Calculated properties

formula & space group & case & expt. & functional & remark & result \\
\hline
RbKAu2SeS & Amm2 & +0.5% biaxial strain in the (001) plane & - & PET-MAD-S 1.6 (machine-learned potential) & - & volume per atom 30.8 Å³ per atom \\
Cu$_2$GeO$_3$ & Cc, #9 & - & - & MACE-MPA-0+D3(BJ) (machine-learned potential) & without LO-TO splitting & highest phonon wavenumber at q = 0 (without LO–TO splitting) 703 cm⁻¹ \\
K$_2$SnBrI$_3$ & Immm, #71 & - & - & PET-OMat-S (machine-learned potential) & - & formation energy per atom -1.21 eV/atom \\
Ta3C2 & P4/mbm & - & - & AM05 & - & formation energy per atom -0.21 eV/atom \\
LiMgTeI & R3m & - & - & DFT (LDA) & - & formation energy per atom -1.21 eV/atom \\
LaScF$_6$ & Fm$\bar{3}$m, #225 & using the LaGaF$_6$ cell parameters & - & hybrid DFT (HSE06) & - & calculated E$_g$ (direct) 9.556 eV \\
In$_2$AlN$_3$ & P3m1, #156 & -1% isotropic strain within the (0001) plane & - & DFT (PBEsol) & without LO-TO splitting & highest phonon wavenumber at q = 0 (without LO–TO splitting) 742 cm⁻¹ \\
ordered Ga$_{0.25}$In$_{0.75}$As & P$\bar{3}$m1, #164 & [1$\bar{1}$00]–[0001] shear strain: +4.5% & unstrained Ga0.25In0.75As (alloy, F-43m): band gap 0.57 eV (13 K, photoluminescence) & hybrid DFT (HSE06) & - & calculated VBM–CBM gap 0.00 eV \\
Zn$_6$Se$_5$O & Pm, #6 & using the Zn$_6$S$_5$O cell parameters & - & DFT (PBEsol) & doubtful: the gap is so narrow that the bands may be crossed or inverted & calculated E$_g$ (direct) 0.117 eV \\
YAgS$_2$ & C2, #5 & - & - & hybrid DFT (HSE06) & - & calculated E$_g$ (direct) 3.319 eV \\
SrB$_2$PtO$_6$ & R$\bar{3}$, #148 & at 2 gigapascals & - & DFT (r2SCAN) & - & volume per atom 11.3 Å³ per atom \\
CuVO$_3$ & Cmcm, #63 & - & - & hybrid DFT (HSE06) & doubtful & calculated E$_g$ (direct) 1.324 eV \\
Fe2PdPt & I-4m2 & - & - & BEEF-vdW & - & magnetic moment per atom 1.68 μ_B/atom \\
Ti3TaIn2 & P4/mmm & - & - & MACE-MPA-0 (machine-learned potential) & - & C$_{44}$ 74.78 GPa; Poisson's ratio ν$_H$ in the Hill approximation 0.348; isotropic aggregate V$_P$ 4.390 km s⁻¹; aggregate shear-wave velocity V$_S$ 2.120 km s⁻¹; Debye temperature (elastic) 266.8 K \\
TaNbO$_2$I$_6$ & Cm, #8 & - & - & r2SCAN+D3(BJ) & doubtful & electron band mass 5.75 m0 \\
Na$_5$HBr$_3$F & Cm, #8 & - & - & DFT (PBEsol) & - & static dielectric constant κ 11.6 \\
Mg2HgZnS4 & I-42m & - & - & DFT (PBEsol) & - & formation energy per atom -0.96 eV/atom \\
LaYPS & R3m, #160 & - & - & rMS-RPBEl & - & volume per atom 24.4 Å³ per atom \\
HfZrTi$_2$As$_2$ & I4mm, #107 & - & - & hybrid DFT (HSE06) & - & average DOS within approximately ±0.2 eV of the Fermi level 0.362 states/eV per atom; shear modulus (VRH average) 80.38 GPa; E$_{VRH}$ 204.9 GPa; C$_{11}$ 227.8 GPa; C$_{12}$ 133.8 GPa; C$_{13}$ 89.24 GPa \\
marcasite-type ruthenium diantimonide & - & - & density 9.18 g/cm³ (loellingite, 298 K), a = 5.951, b = 6.674, c = 3.179 Å (X-ray diffraction, on the paper's own axes) & DFT (r2SCAN) & - & ρ 8.875 g/cm³; average nearest-neighbor distance 2.643 Å; cell parameter a 5.978 Å; b lattice parameter 6.712 Å; unit-cell edge length c 3.214 Å; average Ru-site bond length (6 nearest neighbors) 2.655 Å \\
MgGa$_4$As$_4$Se & R3m, #160 & using the MgAl$_4$As$_4$Se cell parameters & - & vdW-DF3-opt2 & - & calculated E$_g$ (direct) 0.191 eV \\
Cs$_2$YSbTe$_4$ & P2/m, #10 & - & - & DFT (PBEsol) & - & bulk modulus K 29 GPa \\
Be$_4$IrIn & F$\bar{4}$3m, #216 & - & - & DFT (PBEsol) & - & lowest zone-centre optic mode frequency (negative when imaginary) 168.2 cm⁻¹; average κ$_L$ at 300 K 9.823 W m-1 K-1; isotropic average of the lattice thermal conductivity tensor at 300 K in the absence of isotopic disorder 9.853 W m-1 K-1 \\
SrPdH$_4$ & Immm, #71 & - & - & DFT (r2SCAN) & - & calculated E$_g$ (direct) 2.488 eV \\